Simulation summary

DFT-HSE06 run on Ba₄SbTe₂Cl in I4/mmm, (100) slab, 3.4 Å thick film finished: CBM depth below vacuum = 1.97 eV
DFT-r2SCAN run on Zr6VSb2 in P31m, neutral Zr vacancy (11-fold site), 27-atom cell, from the pure elements finished: formation enthalpy = 2.82 eV
PET-MAD-S 1.6 (machine-learned potential) run on Au₂CuSn₄ in C2/m, (110) slab, 11.6 Å thick film finished: surface energy σ = 0.73 J m⁻²
r2SCAN+rVV10 run on Ga4Al3As7 in P1, Sn substituting for Al (site 2 of 2), 1 in 6 (remark: doubtful: it includes the strain energy of another functional's geometry) finished: substitutional energy = 2.06 eV
GW (G₀W₀@r2SCAN) run on CsVCl6 in F-43m finished: computed energy gap = 3.59 eV
HSEsol run on LiAlSe₂ in Pna2₁, (010) slab, 12.4 Å thick film finished: ionization potential (IP) = 6.89 eV
PBEsol+DMFT run on MgZrRuRh in F4̄3m, Fe_Rh center, 1/8 substitution finished: highest long-lived on-site d-electron moment in the paramagnetic (PM) phase = 1.585 Bohr magnetons, largest instantaneous d-shell magnetic moment = 2.169 Bohr magnetons
DFT-PBEsol run on MnGa₃ in P4₂/mnm, neutral Va_Ga center (2-fold site), calculated in a cell of 32 atoms finished: DOS within ~0.4 eV of EF = 0.490 states/eV per atom, spin polarization near the Fermi level = 13.11 %, total magnetic moment per cell = 3.929 Bohr magnetons, highest spin magnetic moment among all atomic sites = 0.917 Bohr magnetons
mBEEF run on FeCo2 in R3m, Ir substituting for Co (16-fold site), 1 in 16 finished: DOS within ~0.4 eV of EF = 0.699 states/eV per atom, spin polarization near the Fermi level = -61.33 %, total magnetic moment per cell = 49.83 Bohr magnetons, highest spin magnetic moment among all atomic sites = 3.062 Bohr magnetons
DFT-HSE06 run on InGa3N3As in Cm, C substituting for N (next to 3 Ga and 1 In), 1 in 12 finished: DOS within ~0.4 eV of EF = 0.069 states/eV per atom
HSE03 run on Zr2Ag3 in I4/mmm, (110) surface, 7.1 Å film (remark: doubtful: it includes the strain energy of another functional's geometry) finished: surface energy σ = 1.47 J m⁻²
DFT-PBEsol run on Zr₂Ge in P31m, neutral Va_Zr center (11-fold site), calculated in a cell of 27 atoms finished: DOS within ~0.4 eV of EF = 0.815 states/eV per atom
BEEF-vdW run on Ga₂InB₃AsSb₅ in Pmm2 finished: DOS within ~0.4 eV of EF = 0.091 states/eV per atom
HISS run on Ni2Cu in I41/amd, (001) surface, 15.7 Å film finished: DOS within ~0.2 eV of EF = 0.146 states/eV per atom, highest spin magnetic moment among all atomic sites = 0.933 Bohr magnetons
DFT-PBEsol run on La₂ScGe₂ in P4/mbm finished: DOS within ~0.4 eV of EF = 0.847 states/eV per atom
DFT-HSE06 run on Rb₂TeSeS₄ in P1 finished: computed energy gap = 2.07 eV
DFT-PBEsol run on Ca₂Ag₃AuGe₂S₄Se₄ in P2 (remark: doubtful: it relaxed to a cell whose proportions differ from the given one's by over 8%) finished: atomic volume = 22.9 Å3/atom
rVV10 run on TaWSe₃Te in P3m1, neutral Se_Ta center (next to 6 Se), 36-atom supercell, referenced to the pure elements (remark: doubtful: the cell may not be fully relaxed) finished: formation enthalpy = 3.18 eV
r2SCAN+rVV10 run on TiPd in P4/mmm, (110) slab, 3.9 Å thick film finished: surface energy σ = 2.20 J m⁻²
r2SCAN+D3(BJ) run on LaYCd₆ in P4/mmm finished: computed energy gap = 0.00 eV
DFT-r2SCAN run on La3Pt3P2 in Cmcm, (001) surface, 7.7 Å film finished: average nearest-neighbor distance = 2.663 Å, distance between the top and bottom atomic planes of the slab = 5.709 Å, minimum interatomic distance = 2.260 Å
DFT-HSE06 run on ZrSiO₄ in I4₁/amd, vanadium dopant on a Zr site, 1/8 substitution finished: computed largest Eg near the Fermi energy = 3.551 eV, computed E_LUMO − E_HOMO = 3.551 eV, total magnetic moment per cell = 1 Bohr magnetons, highest spin magnetic moment among all atomic sites = 0.963 Bohr magnetons; vs observed: undoped ZrSiO4 (I41/amd): band gap 7.1 eV (estimate from synchrotron-excited luminescence spectra)
DFT-r2SCAN run on TaRhNiCu in I4̄m2, Ru_Rh center, 20% Ru doping finished: DOS within ~0.4 eV of EF = 0.467 states/eV per atom
DFT-HSE06 run on UFe₄Al₈ in C2/m finished: DOS within ~0.4 eV of EF = 0.370 states/eV per atom, spin polarization near the Fermi level = -24.90 %, highest spin magnetic moment among all atomic sites = 2.492 Bohr magnetons; vs observed: UFe4Al8 (I4/mmm): ordered moment 1.08 μB (for Fe, the antiferromagnetic component of a canted Fe moment, at 4.2 K, by neutron diffraction, on a single crystal)
MACE-MPA-0 (machine-learned potential) run on CrCoIr2 in P4/mmm finished: bulk modulus B = 280 GPa
DFT-HSE06 run on HgSnSe in P3m1, (112̄0) slab, 10.3 Å thick film finished: ionization potential (IP) = 4.86 eV
mBEEF run on CaLaPTe in R3m, (11-20) surface, 6.5 Å film (remark: doubtful: it includes the strain energy of another functional's geometry) finished: surface energy σ = 0.92 J m⁻²
DFT-PBEsol run on Pt6Ni2Al, (001) film, about 8 Å thick (on the ordered crystal's own axes), with Rh for the outermost Pt finished: work function φ = 4.85 eV
PBEsol+U run on rhombohedral HoOF, (0001) slab, 6.3 Å thick film finished: net magnetization = 1.33 μB/atom
DFT-r2SCAN run on Y₃Cu₂Ga₇ in C2/m, Al_Ga center (7-fold site), 1/21 substitution finished: substitutional energy = -0.07 eV
CHGNet 0.3.0 (machine-learned potential) run on Al in P4₁32 finished: atomic volume = 17.3 Å3/atom; vs observed: Al (Fm-3m): volume 16.41 Å³/atom (diffraction)
vdW-DF2 run on Ba12Sr3P2Te13 in Fmm2, close pair (remark: doubtful) finished: defect–defect interaction energy (negative if attractive) = -0.019 eV